osbornite (TiN) / GGA-PBEsol / incompressibility: 304 GPa [lab value: bulk modulus 292 GPa]
Li2MnTa3O8 (R3m), +1% uniaxial strain along [0001] / GGA-PBE / V/N: 11.8 A^3/atom
Hf₃SSe₅ (R3, No. 146), +0.5% biaxial strain in the (0001) plane / r²SCAN+D3(BJ) / V/N: 24.8 A^3/atom
Fe₂Co (R32, No. 155), -1.5% biaxial strain in the (0001) plane / MEAM (force field) / V/N: 11.3 A^3/atom
In₄PAs₂Sb (Cm, No. 8) / PBE+D3(BJ) / V/N: 29.5 A^3/atom
Ti2TaRu3 (Cmmm) / GGA-PBEsol / cell length a: 6.149 Å / lattice parameter b: 18.45 Å / cell length c: 3.083 Å / calculated density: 11.01 g cm⁻³ / average nearest-neighbour interatomic distance: 2.657 Å / min. Ru–1NN distance: 2.642 Å
Fe2Si (P63/mmc) / GGA-PBEsol / density of states within about 0.2 eV of the Fermi energy: 0.988 states/eV per atom / spin polarisation of the electronic states near the Fermi level: -39.59 % / highest spin magnetic moment among all atomic sites: 2.037 μB
Pb₂SnHfO₆ (R3m, No. 160) / SCAN (remark: doubtful: it includes the strain energy of another functional's geometry) / ΔE_f: -2.20 eV atom⁻¹
PdAuGe₂ (Pmn2₁, No. 31) / GGA-PBE / density of states within about 0.2 eV of the Fermi energy: 0.388 states/eV per atom
Mg₁₄AlSb (P-6m2, No. 187), -1.2% biaxial strain in the (10-10) plane / r²SCAN / density of states within about 0.4 eV of the Fermi energy: 0.360 states/eV per atom
GeBi₂Sb₂Te₇ (P3m1, No. 156), -2.4% biaxial strain in the (0001) plane / rev-vdW-DF2 / E(ε) − E(0): 8.171 meV atom⁻¹ / half-trace of the in-plane stress tensor (compression negative): -1.720 GPa
BaGeCl4 (P4/nmm) / HSE06@PBE / theoretical bandgap energy: 3.96 eV
MgLaLuO₄ (I4mm, No. 107) / SCAN / CBM effective mass: 0.55 m0
CrNiSi (Pnma, No. 62) / GGA-PBE / ΔE_f: -0.38 eV atom⁻¹
LuLaRu6Si4 (P6/mmm), -2% biaxial strain in the (0001) plane / r²SCAN / V/N: 15.8 A^3/atom
hcp Ru (P63/mmc) / GGA-PBEsol / density of states within about 0.2 eV of the Fermi energy: 0.783 states/eV per atom
Pb2NiWO6 (Fm-3m) / PBE0 / highest spin magnetic moment among all atomic sites: 1.745 μB
Cs2NiF6 (Fm-3m) / PET-OMat-S (machine-learned potential) / V/N: 20.6 A^3/atom
SrIn₂P₂ (P6₃/mmc, No. 194), +3% uniaxial strain along [0001] / GGA-PBE / theoretical bandgap energy: 0.53 eV
B2 YZn (Pm-3m) / r²SCAN / V/N: 22.6 A^3/atom [lab value: volume 22.90 Å³/atom (diffraction)]
HfNb₂TiO₈ (Cmm2, No. 35), +1.5% uniaxial strain along [001] / GGA-PBEsol / V/N: 11.6 A^3/atom
FeNi₄ (C2/m, No. 12), +1.6% uniaxial strain along [100] / GGA-PBE / total magnetic moment per atom: 1.02 Bohr magnetons per atom [lab value: unstrained Ni0.8Fe0.2 (alloy, Fm-3m): saturation moment per atom 1 μB]
Ni₂Sb₃O₇ (Cmc2₁, No. 36) / r²SCAN / highest spin magnetic moment among all atomic sites: 1.620 μB
Ta₂W₂MoN₅ (P3m1, No. 156), +0.8% biaxial strain in the (0001) plane / GGA-PBEsol / E(ε) − E(0): 2.701 meV atom⁻¹ / half-trace of the in-plane stress tensor (compression negative): 5.615 GPa
Sn₄S₃Se, ultrathin sheet / GGA-PBE (remark: doubtful) / ionization potential: 4.14 eV
GaAlAs₂ (P3m1, No. 156) / PBEsol0 / theoretical direct gap E_g,dir: 1.998 eV
MoReSe₃S, ultrathin sheet / MS2 / density of states within about 0.2 eV of the Fermi energy: 0.430 states/eV per atom
PtPdNi₂Ge₄ (Pm, No. 6) / GGA-PBE / V/N: 15.3 A^3/atom
AgGaSeTe (Cc) / GGA-PBEsol (remark: doubtful: the gap is so narrow that the bands may be inverted) / CBM effective mass: 0.04 m0
Pb2ZrSnO6 (Amm2), -1% biaxial strain in the (100) plane / MACE-MPA-0 (machine-learned potential) / V/N: 14.6 A^3/atom
Mo₂SSe₂Te (P2₁/m, No. 11), -1.2% biaxial strain in the (001) plane / vdW-DF-cx / theoretical bandgap energy: 0.92 eV
Al₂PAs (P3m1, No. 156) / GGA-PBE / V/N: 22.2 A^3/atom